tetragonal GaO (I4/mmm, #139) by revPBE0 => calculated band-gap energy 3.55 eV
monoclinic Na2CuAg3Cl6 (C2, #5), -1.2% biaxial strain in the (100) plane by HSE => calculated band-gap energy 2.73 eV
tetragonal MgLa2SiO6 (I4/m, #87) by HSE => calculated band-gap energy 4.90 eV
BaPbNb2O6 (Fm-3m), at 7.5 GPa by r²SCAN+SOC => calculated band-gap energy 0.00 eV
orthorhombic PtRh2Ga (Cmmm, #65) by HSE03 => calculated band-gap energy 0.00 eV
monoclinic SnHfNb2S8 (P2/m, #10) by HSE06+D3(BJ) => calculated band-gap energy 0.00 eV
orthorhombic RuAl2 (Fddd, #70) by GGA-PBEsol (remark: doubtful: the gap is so narrow that the bands may be crossed or inverted) => calculated band-gap energy 0.08 eV; vs experiment: band gap 0.3 eV (polycrystal, 95% dense, Arrhenius fit of resistivity above 500 K)
rhombohedral K3TaSeTe3 (R3m, #160), +1.6% uniaxial strain along [1-100] by AM05 => calculated band-gap energy 1.37 eV
CaCd3O4 (Pm-3m) by HSE => calculated band-gap energy 1.23 eV
orthorhombic Ba2Sr2Li3AgAs4 (Imm2, #44) by HSE => calculated band-gap energy 1.37 eV
hexagonal KLuO2 (P63/mmc, #194) by HSE => calculated band-gap energy 5.33 eV
trigonal Pd3AgCu2 (P-3m1, #164), +2.4% shear strain between [11-20] and [0001] by HSE => calculated band-gap energy 0.00 eV